Calculated properties

[PBEsol] ScAl3N4 (P3m1, no. 156) (remark: without LO-TO splitting): top optical phonon = 795 cm-1
[HSE06] ScPt2Cu (I4/mmm, no. 139) (remark: without LO-TO splitting): top optical phonon = 248 cm-1
[r²SCAN+D3(BJ)-ATM] CaCdH2O2F2 (Pm, no. 6) (remark: without LO-TO splitting): top optical phonon = 3604 cm-1
[LDA] Mg2GeSe4 (I-42m) (remark: without LO-TO splitting): top optical phonon = 293 cm-1
[MACE-MPA-0 (machine-learned potential)] Ca2NiPdIn4 (Amm2, no. 38) (remark: without LO-TO splitting): top optical phonon = 165 cm-1
[HISS] TaV2 Laves phase (Fd-3m, no. 227), +0.8% (111) biaxial strain (remark: without LO-TO splitting): top optical phonon = 301 cm-1
[AM05] Sr2AsCl (R-3m) (remark: without LO-TO splitting): top optical phonon = 165 cm-1
[r2SCAN] lanthanum orthovanadate (I41/a, no. 88), under 1.5 GPa pressure (remark: without LO-TO splitting): top optical phonon = 857 cm-1; vs observed: LaVO4 (monoclinic monazite, P21/c) at ambient pressure: highest zone-centre phonon = 874.1 cm⁻¹ (powder, 300 K, Raman spectroscopy)
[N12] ZnPtAs (F-43m), on the lattice of MgPtAs (remark: without LO-TO splitting): top optical phonon = 146 cm-1
[HISS] TaZnGaMg (I-4m2, no. 119), fixed TaZnGaAl cell (remark: without LO-TO splitting): top optical phonon = 412 cm-1
[rVV10] BaSn2I6 (R-3m, no. 166) (remark: without LO-TO splitting): top optical phonon = 137 cm-1
[PBEsol] CsK3H4 (I4/mmm, no. 139), under 1.5 GPa pressure (remark: without LO-TO splitting): top optical phonon = 771 cm-1